| Compound | Symmetry | Case | Method | Remark | Result | experiment |
|---|---|---|---|---|---|---|
| Lu10CuAu | I4/mmm | +1.2% uniaxial strain along [001] | HSE06 | - | theoretical band gap 0.00 eV | - |
| Fe3CoNi2 | P4/mmm | - | rVV10 | - | density of states within about 0.2 eV of the Fermi level 1.015 states/eV per atom; spin polarisation near the Fermi level -18.65 %; largest spin moment on one atom 2.514 μB | - |
| AgLiNaSb | F-43m | - | r2SCAN | - | hole mass (harmonic mean over directions) 0.096 m_e | - |
| LiPdSnY | F-43m | - | MVS | doubtful: the gap is so narrow that the bands may be inverted | hole mass (harmonic mean over directions) 0.195 m_e | - |
| Nb2Ta2GeSi | P4mm | - | LDA | - | volume 16.3 Å³ per atom | - |
| Ca2AuSb | I4/mmm | - | LDA | - | volume 24.3 Å³ per atom | - |
| BeMg4S4Te | R3m | - | PET-OMAD-S (machine-learned potential) | without LO-TO splitting | top optical phonon 577 cm⁻¹ | - |
| CdMg2O4Zn | P-4m2 | - | HSE06 | - | theoretical band gap 2.92 eV | - |
| PbFCl-type BrCeO | - | - | r2SCAN | - | volume 21.7 Å³ per atom | - |
| BrHIY | P63mc | - | r2SCAN+D3(BJ) | - | lowest optical phonon at the zone centre (negative if imaginary) 16.56 cm⁻¹ | - |
| Al3P2Sb | P3m1 | uniaxially strained by -0.8% along [11-20] | PET-OMAD-S+D3(BJ) (machine-learned potential) | - | volume 22.3 Å³ per atom | - |
| rock-salt ZnO | Fm-3m | +1.5% uniaxial strain along [001] | PBEsol | - | volume 9.7 Å³ per atom | unstrained ZnO (P63mc): volume 11.80 Å³/atom (diffraction) |